Task: estimate the LDA result for niobium titanium oxide (Nb3TiO8) (P2/m, #10) (+1.5% [001] uniaxial strain).
Answer: electronic density of states near the Fermi level (within about 0.4 eV) 0.455 states/eV per atom

Q: What does optB88-vdW give for tungsten molybdenum telluride (WMoTe4) (P-6m2, #187) (remark: without LO-TO splitting)?
A: The ω_max(Γ) is 271 cm^-1.

Q: What does PBE0@PBE give for a 2D form of As2Se3 (εyy = +2.4%, other strain components zero, y in-plane and ⊥ shortest lattice vector)?
A: The EA is 4.12 eV.

Task: estimate the PBE result for potassium tin iodide (K2SnI6) (P4/mnc, #128).
Answer: mean atomic volume 44.0 Å3/atom

Q: What does PBEsol give for aluminum tantalum oxide (AlTaO4) (C2/m, #12) (-3% biaxial (001) strain at constant perpendicular cell length)?
A: The orientationally averaged effective hole mass (harmonic average) is 2.401 m₀, the E_strain is 34.48 meV per atom and the avg. in-plane stress (+ = tension) is -16.20 GPa.

Task: estimate the PW91 result for Sn (Fm-3m) (+2.4% uniaxial strain along [111]).
Answer: electronic density of states near the Fermi level (within about 0.2 eV) 0.530 states/eV per atom and average Fermi velocity 14.84 10⁵ m/s

Q: What does PBE give for Co2AlBi intermetallic (P21, #4) (-0.5% [010] uniaxial strain)?
A: The unit-cell parameter a is 4.913 Å, the unit-cell edge length b is 4.939 Å, the unit cell dimension c is 4.995 Å, the ρ is 9.697 g/cc, the mean nearest-neighbor separation is 2.481 Å and the shortest Al–neighbor distance in the first coordination shell is 2.406 Å.

Task: estimate the PBEsol result for lanthanum scandium bismuth oxide (LaSc2BiO6) (R3, #146).
Answer: mean atomic volume 13.3 Å3/atom

Task: estimate the PBEsol result for Pd2CuIn (P-6m2).
Answer: mean atomic volume 17.4 Å3/atom

Task: estimate the PBE+D3(BJ) result for NbMoS2Se2 (P-6m2, #187) (+3% biaxial (0001) strain at constant perpendicular cell length).
Answer: electronic density of states near the Fermi level (within about 0.2 eV) 0.519 states/eV per atom, E_strain 23.72 meV per atom and avg. in-plane stress (+ = tension) 6.331 GPa

Task: estimate the PBEsol result for HfZrO4 (Pc) (-1.6% biaxial strain in the (001) plane).
Answer: mean atomic volume 10.9 Å3/atom

Q: What does PBE give for Ga2NP (P-4m2, #115) (-3.6% [100] uniaxial strain)?
A: The E_strain is 12.00 meV per atom and the stress along the uniaxial loading direction (positive for tension) is -6.833 GPa.

Q: What does PBE give for KCo2In9 intermetallic (P6/mmm, #191) (under 1 GPa)?
A: The mean atomic volume is 23.9 Å3/atom.
In experiments on KCo2In9 (P6/mmm) at ambient pressure, the volume is 23.63 Å³/atom (293 K, diffraction).

Q: What does RPBE give for IrPdCo2Ge4 (Pm) (remark: doubtful: it includes the strain energy of another functional's geometry)?
A: The ΔEf is -0.16 eV/atom.

Q: What does PBE+U give for Li3Fe4SbO8 (C2/m, #12)?
A: The ΔEf is -1.86 eV/atom.

Q: What does GFN1-xTB (tight binding) give for cobalt palladium silicide (Co3PdSi4) (R3, #146) (remark: without LO-TO splitting)?
A: The ω_max(Γ) is 380 cm^-1.

Q: What does PBEsol give for ScGaP2O8 (P-4, #81) (biaxial ε∥ = +1%, (001) plane)?
A: The electron effective mass m* is 0.71 m₀.

Q: What does PET-MAD-S 1.6 (machine-learned potential) give for Sn2GeSe3 (P-3m1, #164)?
A: The ΔEf is -0.31 eV/atom.

Task: estimate the PBEsol result for Cr2MoCN2 (Amm2).
Answer: D(EF) 0.576 states/eV per atom

Task: estimate the PET-OMat-S (machine-learned potential) result for GeSe2 (I-42d).
Answer: lowest zone-centre optic mode frequency (negative when imaginary) 46.31 cm^-1

Q: What does PBEsol give for Fe2CoCu intermetallic (Cmmm, #65) (remark: doubtful)?
A: The unit-cell edge length b is 7.019 Å.

Q: What does PBEsol give for AgGaSeTe (Fmmm) (on the lattice of InGaSeTe) (remark: doubtful)?
A: The electronic density of states near the Fermi level (within about 0.2 eV) is 0.035 states/eV per atom.

Q: What does PBEsol give for zirconium niobium vanadium nitride (ZrNb4VN6) (P3m1, #156) (under 12 GPa)?
A: The volume strain εV is -3.415 %.

Task: estimate the LDA result for strontium calcium tantalum oxide (SrCaTa2O6) (Imm2, #44).
Answer: electronic density of states near the Fermi level (within about 0.2 eV) 0.268 states/eV per atom